Task: estimate the DFT (LDA) result for GaAlAs2 [Pmc21] (remark: without LO-TO splitting).
Answer: top zone-centre optical mode 367 cm^-1

Q: What does LAK give for Na1 Ni1 S2 [C2/c] (remark: doubtful: it includes the strain energy of another functional's geometry)?
A: The heat of formation is -0.6 eV per atom.

Task: estimate the DFT-PBE result for ordered Ba0.5Sr0.5TiSe3 [P4/mmm] (2 GPa) (remark: doubtful).
Answer: N(E) within ~0.2 eV of E_F 0.323 states/eV per atom

Task: estimate the DFT (LDA) result for 1T-hafnium(IV) sulfide (biaxial ε_∥ = +2.4%, (0001) plane).
Answer: calculated VBM–CBM gap 0.7 eV
In the lab, unstrained HfS2 (P-3m1) shows a band gap of 1.96 eV (indirect).

Task: estimate the SevenNet-0 (machine-learned potential) result for Y2Re4SiGeC2 [Amm2] (+0.8% biaxial strain in the (001) plane).
Answer: average volume per atom 16 Å3/atom

Task: estimate the vdW-DF-cx result for AgC12 [P6/mmm] (remark: doubtful: it relaxed to a cell whose proportions differ from the given one's by over 8%).
Answer: N(E) within ~0.4 eV of E_F 0.130 states/eV per atom

Task: estimate the DFT-PBEsol result for BaH2 [Pnma].
Answer: average volume per atom 18 Å3/atom
Experiment gives BaH2 (Pnma) a volume of 18.54 Å³/atom (diffraction).

Q: What does PET-OMat-S (machine-learned potential) give for IrNiCu [P3m1]?
A: The heat of formation is 0.1 eV per atom.